First-principles data

## ZnGeF6 (P-31c)
DFT (r2SCAN) results
remark: doubtful: two programs disagree under PBEsol
hole mass (harmonic mean over directions): 5.485 m_e

## Ca2Ta3O8 (C2/m)
DFT (r2SCAN) results
volume: 13.3 Å³ per atom

## Fe2B (I4/mcm), spins 120° spiral
DFT (r2SCAN) results
density of states within about 0.4 eV of the Fermi level: 0.691 states/eV per atom
largest spin moment on one atom: 2.243 μB
measured: Fe2B (tetragonal CuAl2-type, I4/mcm): ordered moment 1.9 μB (for Fe)

## C₆H₄BrNO₃ (P2₁/c), at 3 GPa
HSE06+D3 results
calculated smallest direct gap: 2.141 eV

## InAl₅P₃Sb₃ (P3m1), +0.8% biaxial strain in the (0001) plane
DFT (r2SCAN) results
lattice constant a: 4.182 Å
lattice constant c: 20.50 Å
density: 3.785 g/cm³
mean distance to the nearest neighbour: 2.495 Å
shortest distance from In to its first shell of neighbours: 2.553 Å
longest distance from In to its first shell of neighbours: 2.714 Å

## KNaSr2Cl6 (R3), -2.4% biaxial strain in the (10-10) plane
DFT (r2SCAN) results
calculated smallest direct gap: 5.985 eV

## AgPS3 (Immm)
hybrid DFT (HSE06) results
onset of strong absorption (10 per μm): 4.042 eV
reflectance at 589 nm: 13.55 %
refractive index at 589 nm: 2.165
extinction coefficient at 589 nm: 0.000
refractive index at 193 nm: 2.325
extinction coefficient at 193 nm: 0.867

## CsRbNiH4 (I-4m2), on the lattice of CsRbPdH4
mTASK results
calculated smallest direct gap: 3.078 eV

## CuAgHgSiS₄ (I4̄)
mBEEF results
volume: 20.9 Å³ per atom

## V₈Cr (I4/mmm)
LDA (VWN) results
density of states within about 0.2 eV of the Fermi level: 1.587 states/eV per atom

## BClBrI (P21/m)
rev-vdW-DF2 results
hole mass (harmonic mean over directions): 2.337 m_e

## Mg₂YTaO₆ (R3)
MACE-MPA-0 (machine-learned potential) results
lowest optical phonon at the zone centre (negative if imaginary): 152.0 cm⁻¹